Calculated properties

* TiNb2CN2 (P3m1): HSE06 mean atomic volume 11 A^3/atom
* NaAgO2 (C2/m): MACE-MPA-0 (machine-learned potential) mean atomic volume 14 A^3/atom
* TiO2 (Fd-3m): PBEsol+U mean atomic volume 24 A^3/atom [experiment: TiO2 (P42/mnm): volume 10.41 Å³/atom (diffraction)]
* RbLiGeF6 (P312): r2SCAN mean atomic volume 15 A^3/atom
* EuAgSF (P4/nmm): BEEF-vdW mean atomic volume 19 A^3/atom
* GaAl4N5 (Imm2): r2SCAN+D4 mean atomic volume 11 A^3/atom
* InGa2PSb2 (I-4m2): r2SCANh mean atomic volume 27 A^3/atom
* Pb2CdSnTe4 (P4mm), (110) in-plane biaxial strain of -2.4%: optB88-vdW mean atomic volume 33 A^3/atom
* Ni2Te (P63/mmc): SOGGA mean atomic volume 15 A^3/atom
* galena (PbS): r2SCAN+rVV10 mean atomic volume 26 A^3/atom [experiment: volume 26.06 Å³/atom (250 K, diffraction)]
* Sr2AgMg (P4/mmm): LDA mean atomic volume 30 A^3/atom
* MgHfP2 (R-3m): MS-B86bl mean atomic volume 19 A^3/atom
* SrBrI (P4/nmm): r2SCAN+D3(BJ) mean atomic volume 34 A^3/atom
* Ba2MgSeO6 (Fm-3m): HSE06 mean atomic volume 13 A^3/atom
* Hg3ZnS3Se (Pm): HSE06 mean atomic volume 25 A^3/atom
* V2TiSiC4 (P3m1): vdW-DF3-opt1 mean atomic volume 11 A^3/atom
* Ga7P3N3Sb (R3m): r2SCAN mean atomic volume 17 A^3/atom
* FeCu2Pt (P4/mmm): r2SCAN mean atomic volume 13 A^3/atom
* ZnGeO3 (Amm2), +1% uniaxial strain parallel to [010]: r2SCAN mean atomic volume 14 A^3/atom
* Pb2ZnSnTe4 (R-3m): LDA mean atomic volume 29 A^3/atom
* SnGe5S2Te4 (Cm): r2SCAN mean atomic volume 27 A^3/atom
* Cd5SSe4 (I4/mmm): MACE-MPA-0 (machine-learned potential) mean atomic volume 23 A^3/atom
* Cu2NiSiO4 (P2/m): HSE06 mean atomic volume 10 A^3/atom
* Sr2SnO4 (Cmce), at 5 GPa: HSE06 mean atomic volume 14 A^3/atom
* InGa2AlSb4 (I-4), +3% uniaxial strain along [110]: PBEsol mean atomic volume 31 A^3/atom
* HfZrTi2N4 (Cmmm): PET-OMAD-S (machine-learned potential) mean atomic volume 11 A^3/atom
* RbKS (Pnma): HSE06 mean atomic volume 33 A^3/atom
* Al3BN2P2 (P-4m2): PBEsol mean atomic volume 13 A^3/atom
* CuInSn (R-3m): WC mean atomic volume 22 A^3/atom
* GeSc2Te4 (R-3m), (0001) in-plane biaxial strain of +1.5%: r2SCAN+rVV10 mean atomic volume 30 A^3/atom
* MgZnCl4 (I-4): PET-MAD-S 1.6 (machine-learned potential) mean atomic volume 28 A^3/atom
* In2Ga2PSb3 (Cm), under 3 GPa pressure: HSE06 mean atomic volume 28 A^3/atom